{"compound": "La4Zn3Si5", "space_group": "P-6m2", "system": "Al substituting for Zn (site 2 of 2), 1 in 9", "method": "PET-OMat-S (machine-learned potential)", "energy of substitution [eV]": 0.00}
{"compound": "Cu3AsS4", "space_group": "P-43m", "system": "N at the S position (N_S), substituted fraction x = 1/16", "method": "DFT (r2SCAN)", "energy of substitution [eV]": 1.87}
{"compound": "ordered In0.75Ga0.25P (100) surface", "space_group": "I-42m", "system": "film 8.7 angstroms in thickness", "measured": "In0.75Ga0.25P (P63mc): band gap = 1.6 eV (nanostructure, 10 K, photoluminescence assigned to band-to-band emission)", "method": "hybrid DFT (HSE06)", "computed VBM–CBM gap [eV]": 1.63}
{"compound": "SrRhAs (001) surface", "space_group": "P2_13", "system": "film 13.0 angstroms in thickness", "method": "DFT (r2SCAN)", "mean distance to the closest neighbouring atom [Å]": 2.577, "z_max − z_min of the slab's atomic positions [Å]": 11.40, "minimum nearest-neighbour distance [Å]": 2.325}
{"compound": "La5NS4", "space_group": "C2/m", "method": "optB88-vdW", "density of states within about 0.4 eV of the Fermi energy [states/eV per atom]": 0.383}
{"compound": "Ba3Pd2Ga2 (010) surface", "space_group": "Immm", "system": "film 9.8 angstroms in thickness", "method": "DFT-PBEsol", "computed VBM–CBM gap [eV]": 0.00}
{"compound": "LuCo2Ge2", "space_group": "I4/mmm", "system": "In substituting for Ge, 1 in 10", "method": "DFT (r2SCAN)", "length of lattice vector a [Å]": 3.909, "c-axis length [Å]": 10.07, "doped-site bond distance d_avg, averaged over the 5 nearest neighbours [Å]": 2.497, "volume change per atom [%]": 2.460}
{"compound": "LaCoPoO6", "space_group": "P312", "system": "neutral interstitial He (He_i), supercell size: 27 atoms", "method": "DFT-PBEsol", "remark": "doubtful: the cell isn't fully relaxed", "computed maximum bandgap in the neighbourhood of the Fermi energy [eV]": 0.624, "computed gap between the highest occupied and lowest unoccupied levels [eV]": 0.624}